DFT results

At the hybrid DFT (HSE06) level, NbPt$_{3}$ (Pm$\bar{3}$m) (using the NbIr$_{3}$ cell parameters) shows a calculated electronic band gap of 0.0 eV.

At the evGW0@PBEsol level, zinc-blende BP (F-43m) shows a calculated electronic band gap of 2.0 eV. Measurements on it find a band gap of 2.0 eV (300 K).

According to hybrid DFT (HSE06), AuCuSn (R$\bar{3}$m) (using the CuInSn cell parameters) has a calculated electronic band gap of 0.0 eV.

According to DFT (r2SCAN), ordered Ba$_{0.5}$Sr$_{0.5}$CaOTe (P3m1) has a calculated electronic band gap of 2.4 eV.